## Ba2TlNbO6 in R-3, +0.8% uniaxial strain along [0001]
GGA-PBEsol results
energy relative to the unstrained structure: 0.439 meV atom⁻¹
uniaxial stress (tension positive): 1.186 GPa

## Ca2LuPt7P3 in I-4m2
HSE results
electronic DOS in a window of about ±0.4 eV centered on the Fermi energy: 0.242 states/eV per atom

## CsRbOsCl4Br2 in I-4m2
LDA results
remark: doubtful: it includes the strain energy of another functional's geometry
formation enthalpy: -1.33 eV/atom

## Zr2Ag2Mg3Sn in Fmmm, on the lattice of Zr2Ag2In3Sn
GGA-PBEsol results
electronic DOS in a window of about ±0.2 eV centered on the Fermi energy: 0.649 states/eV per atom

## FePt2Ni in P4/mmm, -1.5% biaxial strain in the (001) plane
PET-OMat-S (machine-learned potential) results
energy relative to the unstrained structure: 1.100 meV atom⁻¹
direction-averaged in-plane stress σip (positive for tension): -0.469 GPa

## MoAg7 in I4/mmm
LDA results
remark: not the ground state; doubtful: it includes the strain energy of another functional's geometry
formation enthalpy: 0.40 eV/atom

## NaLiBa2Nb4O12 in I4/mmm, at 9 GPa
r²SCAN results
cell volume per atom: 12.3 Å3/atom

## CdZn3S3Se in Amm2
LAK results
hole effective mass (harmonic mean over directions): 0.464 m0

## ScPt6Ga in P4/mmm
HSE results
electronic DOS in a window of about ±0.2 eV centered on the Fermi energy: 0.496 states/eV per atom
modulus of rigidity (Hill average): 81.55 GPa
Young's modulus (Voigt–Reuss–Hill average): 218.6 GPa
C11: 311.9 GPa
C12: 183.9 GPa
C13: 186.9 GPa

## La3NbSb5 in P63/mcm
PET-OMat-S (machine-learned potential) results
cell volume per atom: 27.9 Å3/atom

## Co3Au7 in C2/m
GGA-PBEsol results
cell volume per atom: 15.3 Å3/atom

## Mg4Pt2GaSn in P-6m2
mBEEF results
cell volume per atom: 18.4 Å3/atom

## Fe3Sn in Pm-3n
optB86b-vdW results
electronic DOS in a window of about ±0.2 eV centered on the Fermi energy: 0.749 states/eV per atom
spin polarisation near the Fermi level: -32.83 %
largest local magnetic moment (spin contribution): 2.484 μ_B
experiment: Fe3Sn (P63/mmc): ordered moment 2.27 μB (single crystal, for Fe, 2 K, SQUID saturation magnetisation per Fe)

## C3H6CrN2O6 in P21/m, -0.75% biaxial strain in the (001) plane
SG4 results
remark: doubtful
hole effective mass (harmonic mean over directions): 5.308 m0

## Mn3Ge in Pm-3m
mBEEF results
remark: doubtful
cell volume per atom: 12.2 Å3/atom

## CS2 in Pbcn
r²SCAN+D3(BJ) results
cell volume per atom: 26.4 Å3/atom

## Ta2MoWN2 in P21/m
r²SCAN results
cell length a: 6.167 Å
unit-cell parameter b: 3.083 Å
c: 7.848 Å
density: 14.90 g/cc
mean NN distance: 2.197 Å
lattice angle β of the conventional cell: 90.00 degrees

## ordered ZnS0.5Se0.5 in Cm, Cm order with 61% unlike pairs
GGA-PBEsol results
total energy minus that of the Cm configuration in which 44% of pairs are unlike: -3.139 meV atom⁻¹

## hcp Cu, +3% biaxial strain in the (0001) plane
GGA-PBEsol results
lowest zone-center optical phonon frequency (negative if imaginary): 123.2 cm-1

## ZrTe5 in Cmcm, -3% biaxial strain in the (001) plane, other dimensions held
rev-vdW-DF2 results
energy relative to the unstrained structure: 12.39 meV atom⁻¹
direction-averaged in-plane stress σip (positive for tension): -2.130 GPa

## Sn2ZrSe5Te in P3m1, on the lattice of Sn2TiSe5Te
rev-vdW-DF2 results
electronic DOS in a window of about ±0.2 eV centered on the Fermi energy: 0.233 states/eV per atom

## NbWSn2Te8 in Pmm2
rev-vdW-DF2 results
formation enthalpy: -0.07 eV/atom

## TaVGe in Imma, -1.6% uniaxial strain along [100]
r²SCAN results
electronic DOS in a window of about ±0.2 eV centered on the Fermi energy: 0.654 states/eV per atom
energy relative to the unstrained structure: 3.146 meV atom⁻¹
uniaxial stress (tension positive): -4.064 GPa

## In2Zn2O5 in P-3m1
rev-vdW-DF2 results
lowest zone-center optical phonon frequency (negative if imaginary): 39.04 cm-1